Computed values

compound & symmetry & case & lab value & method & remark & energy of formation [eV/atom] \\
\hline
CoVP$_{2}$ & #194 & - & - & PBE & - & -0.66 \\
In$_{2}$Al$_{4}$As$_{3}$P$_{3}$ & #156 & - & - & r²SCAN & doubtful: it includes the strain energy of another functional's geometry & -0.54 \\
BiSbSeTe$_{2}$ & #160 & freestanding sheet, 1 ML & - & PET-MAD-S 1.6 (machine-learned potential) & doubtful: it includes the strain energy of another functional's geometry & -0.21 \\
Pt2GeSi & P21/m & - & - & PBE & - & -0.57 \\
CuSn$_{4}$ & #68 & - & - & AM05 & doubtful: it includes the strain energy of another functional's geometry & 0.04 \\
Li$_{3}$PS$_{2}$Se$_{2}$ & #113 & - & - & PBE & - & -0.86 \\
ordered Sc$_{0.75}$Al$_{0.125}$In$_{0.125}$N & #25 & - & - & r²SCAN & - & -1.78 \\
chalcopyrite CdGeAs$_{2}$ & - & - & formation enthalpy = -64.8 kJ/mol & r²SCAN & doubtful: it includes the strain energy of another functional's geometry & -0.15 \\
ordered GeS$_{0.75}$Se$_{1.25}$ & #5 & - & - & LDA & doubtful: it includes the strain energy of another functional's geometry & -0.24 \\
zircon-type YAsO4 & I41/amd & - & - & PBEsol & - & -2.48 \\
SnGe$_{2}$ & #156 & - & - & WC & doubtful: it includes the strain energy of another functional's geometry & 0.04 \\
MgSiO$_{3}$ & #12 & - & MgSiO3 (enstatite, Pbca): formation enthalpy = -3.2109 eV/atom (298 K) & PBE & - & -2.76 \\
w-BN & P63mc & - & formation enthalpy = -263.2 kJ/mol (powder, 298.15 K, fluorine bomb calorimetry) & PBE & - & -1.19 \\
beta-Si$_{3}$N$_{4}$ & #176 & - & formation enthalpy = -828 kJ/mol (powder, 298.15 K, fluorine combustion calorimetry) & r²SCAN & - & -1.28 \\
V4Sn3GeH4 & P-6m2 & - & - & PBEsol & - & -0.09 \\
FeSi-type PtAl & - & - & formation enthalpy = -47.95 kcal/mol, or -1.04 eV/atom (298 K) & PW91 & doubtful: it includes the strain energy of another functional's geometry & -1.04 \\